Simulation summary

* RuNiAl2 [P4/mmm]: DFT-PBEsol volume 13 A^3/atom
* SnGeN2 [Ima2]: DFT-PBE volume 14 A^3/atom
* PbSnSSe [Pmm2], -0.75% biaxial strain in the (001) plane: DFT-PBE volume 28 A^3/atom
* 1T-platinum diselenide, at 1 GPa: vdW-DF-cx volume 20 A^3/atom [experimental value: PtSe2 (P-3m1) at ambient pressure: volume = 20.18 Å³/atom (diffraction)]
* hexagonal close-packed lead: MEAM (force field) volume 30 A^3/atom [experimental value: volume = 29.31 Å³/atom (diffraction)]
* Hf2Si2PI [P4mm], -1% uniaxial strain along [001]: SevenNet-0 (machine-learned potential) (remark: doubtful: it relaxed to a cell whose proportions differ from the given one's by over 8%) volume 20 A^3/atom
* rhombohedral bismuth ferrite [R3c], -2% biaxial strain in the (10-10) plane: PET-OMat-S (machine-learned potential) (remark: not the ground state) volume 13 A^3/atom [experimental value: unstrained BiFeO3 (R3c): volume = 12.48 Å³/atom (diffraction)]
* LiRuN [P63mc], +1.6% biaxial strain in the (0001) plane: DFT-PBEsol volume 13 A^3/atom
* LiPtAuGa [F-43m]: DFT (LDA) volume 15 A^3/atom
* Heusler LuCu2In [Fm-3m], at 10 GPa: DFT-PBEsol volume 16 A^3/atom [experimental value: LuCu2In (Fm-3m) at ambient pressure: volume = 17.24 Å³/atom (diffraction)]
* ZrTiN2 [P4/mmm], +2.25% biaxial strain in the (100) plane: DFT-PBEsol volume 11 A^3/atom
* NaZnP [P63mc]: PET-MAD-S 1.6 (machine-learned potential) volume 22 A^3/atom
* In2GaAlN4 [Pm], +2% uniaxial strain along [001]: DFT-PBEsol volume 13 A^3/atom
* CaPbO2 [Pmma]: MACE-MPA-0 (machine-learned potential) volume 17 A^3/atom
* barium titanate (BaTiO3) [Amm2]: DFT-PBEsol volume 13 A^3/atom [experimental value: volume = 12.85 Å³/atom (diffraction)]
* TaGa3 [I4/mmm]: PET-MAD-S 1.6 (machine-learned potential) volume 15 A^3/atom [experimental value: volume = 16.05 Å³/atom (diffraction)]
* ZnGeCSe [I212121], at 5 GPa: DFT-PBEsol volume 16 A^3/atom
* LiV2O4 [Fd-3m], -0.75% biaxial strain in the (001) plane: DFT-PBEsol volume 10 A^3/atom [experimental value: unstrained LiV2O4 (Fd-3m): volume = 10.00 Å³/atom (295 K, diffraction)]
* Pd3Zn3SnGe [Pm], +2.4% biaxial strain in the (001) plane: DFT-PBEsol volume 16 A^3/atom
* Cd2PI [P3m1], +2% uniaxial strain along [11-20]: DFT (LDA) volume 30 A^3/atom
* Mo4MnFeB4 [P4/m], +1% biaxial strain in the (001) plane: SevenNet-0 (machine-learned potential) volume 11 A^3/atom
* ScAlN2 [P4/mmm]: DFT-PBE volume 10 A^3/atom
* CdZnO2 [P3m1]: MACE-MPA-0 (machine-learned potential) volume 15 A^3/atom
* MoAg [R-3m]: PW91 volume 17 A^3/atom